DFT results

formula; symmetry; case; method; remark; maximum local spin moment [Bohr magnetons]; observed
CuGeO2; P3m1; -; PBE; -; 0.168; -
TiGaAl2As4; P-4m2, tetragonal; -; PBE; -; 0.784; -
TiVCo4Sn2; P4/mmm, tetragonal; superlattice, 1/1 stacking; PBEsol; -; 1.004; -
MgFeS2O8; C2/m, monoclinic; superlattice, 1/1 stacking; PBEsol+U; -; 3.736; -
Cu4CoNiSn2; C2/m, monoclinic; superlattice, 2/2 stacking; LDA; doubtful; 0.000; -
TiVO4; Pnc2; -; HSEsol; -; 0.994; -
MnBi2Te4; -; nanosheet, two monolayers in the same orientation, tellurium above bismuth; PBE+rVV10L+U; -; 4.492; -
CeCuSn; P6_3/mmc, hexagonal; -; r2SCAN; -; 0.933; -
BaSrMn2O6; P-6m2; 1 + 1 superlattice; HSE06; -; 2.933; -
K2Cu2MnCdS4; P-4m2; 1 + 1 superlattice; TPSS; -; 4.083; -
CoCl2; -; sheet, two layers, parallel, Cl over Cl; PBEsol; -; 2.442; -
Cd2MnNiO4; P3m1, trigonal; superlattice, 1/1 stacking; HSE06; not the ground state; 3.842; -
MnFeS2O8; C2/m, monoclinic; superlattice, 1/1 stacking; PBE; -; 4.131; -
Heusler Co2FeSi; -; -; r2SCAN; -; 3.100; ordered moment = 2.6 μB (L2_1 full Heusler, for Fe, 300 K, XMCD at L2)
Cu2CoSn; Cmcm, orthorhombic; -; PBE; doubtful; 0.358; -
vanadium disulfide (VS2); I-42d, tetragonal; -; PBE; -; 1.123; -
ordered MnNiSe0.5S0.5Te; P3m1, trigonal; superlattice, 2/2 stacking; HSE03; doubtful; 4.314; -
La2MnCoSiGe; Pmm2, orthorhombic; superlattice, 1/1 stacking; PBE; -; 0.855; -
Heusler VCo2Sn; -; -; rSCAN; -; 1.159; -
TiGaAl2Sb4; P-4m2; -; PBE; -; 0.847; -
VMoSSeTe2; P3m1, trigonal; superlattice, 1/1 stacking; HSE06; -; 1.167; -
strontium manganite (SrMnO3); P6_3/mmc, hexagonal; -; PBE+U; -; 2.995; SrMnO3 (cubic, Pm-3m): ordered moment = 2.6 μB (for Mn, 77 K)
LaCeCl6; P-6, hexagonal; -; WC; -; 0.989; -
CeCuZnP2; P3m1, trigonal; -; PBE; -; 0.820; -